Crystal, Space group, System, Functional, Atomic volume [Å³/atom], measured
TiZr2Al, "R-3m, No. 166", +1.6% axial strain in the [11-20] direction, SevenNet-0 (machine-learned potential), 20.1, -
FePdB2, Amm2, +1.2% biaxial strain in the (001) plane, PET-OMat-S (machine-learned potential), 9.4, -
ordered Sn0.125Ge0.875, "P-43m, No. 215", -, GFN1-xTB (tight binding), 25.2, -
Pb2SeCTe5, P3m1, -, rev-vdW-DF2, 28.7, -
AlTa3, "R-3m, No. 166", -, PBEsol, 17.2, -
YGaAl4N6, Cm, +0.5% biaxial strain in the (001) plane, PBE, 12.0, -
Ba3TaTi2O9, "Cmmm, No. 65", -, SevenNet-l3i5 (machine-learned potential), 13.6, -
MnFe2Ni3, "P4/mmm, No. 123", -1% biaxial strain parallel to (001), PBE, 11.1, -
tetragonal lead titanate, "P4mm, No. 99", +0.75% axial strain in the [110] direction, revPBE, 14.8, unstrained PbTiO3 (P4mm): volume = 12.63 Å³/atom (diffraction)
ordered Mg0.5Zn0.5O, "Cm, No. 8", -, MACE-MPA-0 (machine-learned potential), 12.3, -
Ni10In2Al3, Pnnm, -, PBE, 12.5, -
NbMoN2, "Imm2, No. 44", -1.5% biaxial strain parallel to (001), MACE-MPA-0 (machine-learned potential), 10.3, -
InGa7Se4S4, "Cm, No. 8", -, PBE+D3(BJ), 23.6, -
LaH3, Fm-3m, +0.5% uniaxial strain along [110], revPBE, 11.0, -
Pb3Si3N8, "Pm, No. 6", -, PET-OMat-S (machine-learned potential), 14.2, -
NbCr2O6, "Aea2, No. 41", -, PBE+U, 12.8, -
Ta, Im-3m, at 1.5 GPa, SCAN, 17.5, Ta (Im-3m) at ambient pressure: volume = 18.01 Å³/atom (diffraction)
Mo3Ir, "Pm-3n, No. 223", +0.75% biaxial strain parallel to (110), r²SCAN, 15.5, -
Rb2S, Pnma, -, RPBE, 39.6, Rb2S (Fm-3m): volume = 37.31 Å³/atom (diffraction)
SnSi11, R3, -, LDA, 20.6, -
Nb3Ge (niobium-germanium), "Pm-3m, No. 221", -, PBE, 17.2, Nb3Ge (Pm-3n): volume = 17.25 Å³/atom (diffraction)
La3CoAl2O9, "P4/mmm, No. 123", -, PBEsol, 10.7, -
TiTaGe2, "P4/mmm, No. 123", -, PBE, 16.5, -
C2Si3, "R3m, No. 160", -, PBE, 11.8, -
Zn4S3O, "Cm, No. 8", -1.2% biaxial strain parallel to (010), PET-OMAD-S (machine-learned potential), 17.0, -
Li2MnSi2O6, C2/c, -, PBE+U, 12.4, -
ordered Hf0.75Zr0.25O2, "Pmm2, No. 25", -0.5% axial strain in the [001] direction, LDA, 10.6, -
cubic perovskite lead hafnate, -, -, PBE, 14.2, "PbHfO3 (Pbam): volume = 14.10 Å³/atom (100 K, diffraction)"
MoWO5, Amm2, -, PET-OMat-S (machine-learned potential), 14.1, -
Zn4AlVO8, P2/m, -, PBE, 10.5, -
SnZnO2, "P4mm, No. 99", -, rVV10, 17.4, -
FeCoGeSi, "P2_1, No. 4", -, PBE, 11.8, -